La-Rh-Ga compound LaRh2Ga5 in Immm by r2SCAN → plasma frequency 4.72 eV, rms Fermi velocity 6.31 ×10⁵ m/s, resistivity times mean free path 14.6 ×10⁻¹⁶ Ω m², lowest plasma frequency 3.83 eV, highest plasma frequency 5.26 eV, resistivity times mean free path along best axis 12.1 ×10⁻¹⁶ Ω m²
yttrium rhodium antimonide YRh5Sb2 in Immm by r2SCAN → plasma frequency 3.34 eV, rms Fermi velocity 3.45 ×10⁵ m/s, resistivity times mean free path 16.4 ×10⁻¹⁶ Ω m², lowest plasma frequency 2.66 eV, highest plasma frequency 3.72 eV, resistivity times mean free path along best axis 14.2 ×10⁻¹⁶ Ω m²
La-Ir-Pd compound LaIr3Pd2 in P6/mmm by r2SCAN → plasma frequency 4.91 eV, rms Fermi velocity 4.57 ×10⁵ m/s, resistivity times mean free path 10.2 ×10⁻¹⁶ Ω m², lowest plasma frequency 4.25 eV, highest plasma frequency 5.21 eV, resistivity times mean free path along best axis 9.47 ×10⁻¹⁶ Ω m²
barium scandium zirconium sulfide Ba2ScZrS6 in P21/c by r²SCAN+rVV10 → plasma frequency 1.73 eV, rms Fermi velocity 1.86 ×10⁵ m/s, resistivity times mean free path 32.1 ×10⁻¹⁶ Ω m², lowest plasma frequency 1.71 eV, highest plasma frequency 1.75 eV, resistivity times mean free path along best axis 30.5 ×10⁻¹⁶ Ω m²
CuGaAl in F-43m by r2SCAN → plasma frequency 8.48 eV, rms Fermi velocity 13.0 ×10⁵ m/s, resistivity times mean free path 9.10 ×10⁻¹⁶ Ω m²
copper sulfide CuS in P63mc by r2SCAN → plasma frequency 5.05 eV, rms Fermi velocity 4.71 ×10⁵ m/s, resistivity times mean free path 9.23 ×10⁻¹⁶ Ω m², lowest plasma frequency 5.04 eV, highest plasma frequency 5.06 eV, resistivity times mean free path along best axis 9.05 ×10⁻¹⁶ Ω m²; vs observed: CuS (P63/mmc): plasma energy = 4.02 eV (nanostructure, Drude fit)
V-W-Mo compound VW3Mo2 in Cmmm by r2SCAN → plasma frequency 6.50 eV, rms Fermi velocity 7.52 ×10⁵ m/s, resistivity times mean free path 9.33 ×10⁻¹⁶ Ω m², lowest plasma frequency 6.40 eV, highest plasma frequency 6.59 eV, resistivity times mean free path along best axis 8.96 ×10⁻¹⁶ Ω m²
Cr-Au-Zn compound CrAu12Zn3 in P4/mmm by r2SCAN → plasma frequency 6.31 eV, rms Fermi velocity 9.02 ×10⁵ m/s, resistivity times mean free path 11.7 ×10⁻¹⁶ Ω m², lowest plasma frequency 6.03 eV, highest plasma frequency 6.44 eV, resistivity times mean free path along best axis 11.3 ×10⁻¹⁶ Ω m²
Mg-In-Ga compound Mg3In2Ga2 in C2/m by r2SCAN → plasma frequency 6.66 eV, rms Fermi velocity 10.1 ×10⁵ m/s, resistivity times mean free path 12.0 ×10⁻¹⁶ Ω m², lowest plasma frequency 4.99 eV, highest plasma frequency 7.40 eV, resistivity times mean free path along best axis 9.82 ×10⁻¹⁶ Ω m²
nickel indium antimonide Ni6InSb in Pmm2 by r2SCAN → plasma frequency 4.13 eV, rms Fermi velocity 3.71 ×10⁵ m/s, resistivity times mean free path 11.1 ×10⁻¹⁶ Ω m², lowest plasma frequency 3.59 eV, highest plasma frequency 4.51 eV, resistivity times mean free path along best axis 9.24 ×10⁻¹⁶ Ω m²
SrMg5Ga2 in Immm by r2SCAN → plasma frequency 4.49 eV, rms Fermi velocity 6.91 ×10⁵ m/s, resistivity times mean free path 17.7 ×10⁻¹⁶ Ω m², lowest plasma frequency 4.33 eV, highest plasma frequency 4.63 eV, resistivity times mean free path along best axis 16.4 ×10⁻¹⁶ Ω m²
Fe-Rh compound Fe3Rh5 in Cmmm by r2SCAN → plasma frequency 4.41 eV, rms Fermi velocity 3.97 ×10⁵ m/s, resistivity times mean free path 11.6 ×10⁻¹⁶ Ω m², lowest plasma frequency 4.17 eV, highest plasma frequency 4.55 eV, resistivity times mean free path along best axis 11.0 ×10⁻¹⁶ Ω m²
thulium antimonide TmSb in Fm-3m by r²SCAN+rVV10 → plasma frequency 2.45 eV, rms Fermi velocity 7.65 ×10⁵ m/s, resistivity times mean free path 63.5 ×10⁻¹⁶ Ω m²
rhodium copper silicide RhCuSi in P4/nmm by r2SCAN → plasma frequency 4.05 eV, rms Fermi velocity 7.92 ×10⁵ m/s, resistivity times mean free path 25.0 ×10⁻¹⁶ Ω m², lowest plasma frequency 3.43 eV, highest plasma frequency 4.33 eV, resistivity times mean free path along best axis 22.5 ×10⁻¹⁶ Ω m²
Ca-Au-Al compound CaAu3Al7 in R-3c by r2SCAN → plasma frequency 3.78 eV, rms Fermi velocity 4.98 ×10⁵ m/s, resistivity times mean free path 18.4 ×10⁻¹⁶ Ω m², lowest plasma frequency 3.19 eV, highest plasma frequency 4.04 eV, resistivity times mean free path along best axis 16.6 ×10⁻¹⁶ Ω m²
niobium vanadium boride Nb2V3B6 in Cmmm by r2SCAN → plasma frequency 4.21 eV, rms Fermi velocity 4.33 ×10⁵ m/s, resistivity times mean free path 12.7 ×10⁻¹⁶ Ω m², lowest plasma frequency 3.67 eV, highest plasma frequency 4.57 eV, resistivity times mean free path along best axis 10.4 ×10⁻¹⁶ Ω m²